Computed values

formula	space group	system	method	remark	result	expt.
BaSr2Hf3O9	P-3m1, trigonal	-	PBEsol	-	volume per atom 14.0 A^3/atom	-
Ta2Nb4C3	P-3m1, trigonal	-1.5% uniaxial strain along [1-100]	PBE	-	volume per atom 14.0 A^3/atom	-
In2GaAlN4	Pc	+0.8% biaxial strain in the (001) plane	PBEsol	-	calculated energy gap 0.79 eV	-
SbNbTe4	P-6m2, hexagonal	+2.4% uniaxial strain along [1-100]	vdW-DF2	-	calculated energy gap 0.00 eV	-
BeGeCTe	I212121, orthorhombic	-0.8% uniaxial strain along [100]	PBEsol	-	E_strain 0.329 meV/atom; tension-positive uniaxial stress -0.663 GPa	-
ordered Cd0.25Zn0.75O	I-42m, tetragonal	-	MACE-MPA-0 (machine-learned potential)	-	Hill shear modulus 33.27 GPa; Young's modulus E in the Hill approximation 91.15 GPa; C11 140.0 GPa; C12 106.3 GPa; C13 105.6 GPa; C33 136.7 GPa	-
SnWO5	Pmn21, orthorhombic	-	PBE	-	length of lattice vector a 3.817 Å; unit-cell parameter b 3.893 Å; c-axis length 13.66 Å; D_calc 6.259 g/cm3; ⟨dNN⟩ 1.900 Å; d_min(W–first shell) 1.788 Å	-
Ni3Cu3Sn2	Pm, monoclinic	-0.75% uniaxial strain along [001]	PBEsol	-	largest Ni–ligand distance in the first coordination shell 2.832 Å; ⟨ε⊥⟩ 0.251 %	-
ordered InTe0.5S0.5	Fmmm, orthorhombic	-0.8% biaxial strain in the (001) plane	r²SCAN	-	volume per atom 29.9 A^3/atom	-
BiSbSeTe2	-	2D slab, +2% biaxial strain in its plane	WC	-	calculated minimum direct energy gap 0.953 eV	-
ordered Sn0.1Si0.4Ge0.5	I-4m2, tetragonal	-	PET-OMAD-S (machine-learned potential)	without LO-TO splitting	highest phonon wavenumber at q = 0 (without LO–TO splitting) 390 1/cm	-
CsBrF6 (cesium hexafluorobromate)	R-3, rhombohedral	-	PBEsol	-	static dielectric constant κ 6.8	-
FeTaSe4	P-6m2, hexagonal	on the lattice of FeTaS4	rev-vdW-DF2	-	calculated energy gap 0.00 eV	-
MgGeN2 (magnesium germanium nitride)	P21/c, monoclinic	-2% biaxial strain in the (010) plane	PBEsol	-	volume per atom 12.3 A^3/atom	-
In3Al3P4As2	Cm, monoclinic	+1.6% biaxial strain in the (010) plane, other dimensions held	PBEsol	-	⟨dNN⟩ 2.453 Å; d_min(P–first shell) 2.387 Å; largest P–ligand distance in the first coordination shell 2.607 Å	-
Bi2FeAlO6	C2/m, monoclinic	-	HSE03	-	calculated energy gap 0.00 eV	-
NaLiIr2O4	P2/m, monoclinic	-1.2% biaxial strain in the (010) plane	HSE06@PBE	-	calculated minimum direct energy gap 3.116 eV	-
Cu3Te2	P4mm	+3% biaxial strain in the (001) plane	PET-OMat-S (machine-learned potential)	-	E_strain 8.793 meV/atom; avg. in-plane stress (+ = tension) 2.288 GPa	-
CrFeNi2	Pmmm, orthorhombic	+1.6% biaxial strain in the (001) plane	SevenNet-l3i5 (machine-learned potential)	-	volume per atom 11.2 A^3/atom	-
WC-type molybdenum mononitride	P-6m2, hexagonal	-1% biaxial strain in the (10-10) plane	SevenNet-0 (machine-learned potential)	-	volume per atom 10.2 A^3/atom	unstrained MoN (P63mc): volume 10.01 Å³/atom (diffraction)
Sn2CGe	P-4m2, tetragonal	at 3 GPa	PW91+SOC	-	electronic DOS g(EF) 0.109 states/eV per atom	-
ordered Ga1.5Al0.5O3	Cm, monoclinic	at 4 GPa	HSE06@PBE	-	calculated minimum direct energy gap 4.508 eV	Ga1.5Al0.5O3 (alloy, monoclinic beta, C2/m): band gap 5.15 eV (film, XPS energy loss onset)
WSeS	P-6m2	-	PET-MAD-S 1.6+D3(BJ) (machine-learned potential)	-	volume per atom 19.3 A^3/atom	-
NbW2MoS8	P-6m2	-	rVV10	-	DOS within ~0.4 eV of EF 0.196 states/eV per atom	-